DFT results

GaAlWO6 (P-421m) | revPBE (remark: doubtful) | mean clamped-ion dielectric constant 5.359
tetragonal V₂O₅ (I4/mmm), with the lattice vectors of Ta₂O₅ | DFT-LDA | net magnetization 0.00 Bohr magnetons per atom
Pb2FeTaO6 (Pmm2), +2% biaxial strain in the (010) plane, other dimensions held | DFT (PBEsol) (remark: not the ground state) | near-Fermi-level density of states (DOS, window half-width ≈ 0.2 eV) 0.175 states/eV per atom | spin polarization P close to the Fermi level -52.62 % | maximum local spin moment 3.632 Bohr magnetons [experimental value: unstrained Pb2FeTaO6 (alloy, R3m): ordered moment 3.08 μB (for Fe, 10 K, neutron powder diffraction)]
CdO (Fm-3m) | r2SCAN meta-GGA | formation energy -1.26 eV atom⁻¹ [experimental value: formation enthalpy -258.2 kJ/mol (fcc, 298 K)]
tetragonal IrPtCoAl₃ (P4mm) | MACE-MPA-0 (machine-learned potential) (remark: doubtful: it relaxed to a cell whose proportions differ from the given one's by over 8%) | shear modulus (VRH average) 66.49 GPa | Young's modulus E in the Hill approximation 180.9 GPa | stiffness matrix element C11 287.0 GPa | stiffness matrix element C12 166.0 GPa | stiffness matrix element C13 200.8 GPa | stiffness matrix element C33 237.8 GPa
trigonal Hf₃TaSe₇Te (P3m1) | rVV10 | near-Fermi-level density of states (DOS, window half-width ≈ 0.4 eV) 0.289 states/eV per atom
GeBiGaTe₄, atomically thin sheet, with the lattice vectors of GeBiSbTe₄ | DFT (PBEsol) (remark: doubtful) | work function Φ 5.03 eV
trigonal WMo₃S₃Se₅ (P3m1) | PBE+D3(BJ) | theoretical energy gap 0.25 eV
tetragonal CoFeNi₂ (P4mm), under uniaxial strain of -1% in the [001] direction | EAM (force field) | energy relative to the unstrained structure 0.230 meV per atom | uniaxial tensile stress (negative in compression) -0.630 GPa
monoclinic AuAlCl₄ (C2/m) | vdW-DF-C09 | theoretical energy gap 1.64 eV
tetragonal LiInO₂ (P4₁2₁2) | DFT (PBEsol) | average volume per atom 13.5 Å^3/atom
tetragonal Sr₂ZrHfO₆ (P4/mmm), external pressure of 16 GPa | PET-OMat-S (machine-learned potential) | average volume per atom 13.2 Å^3/atom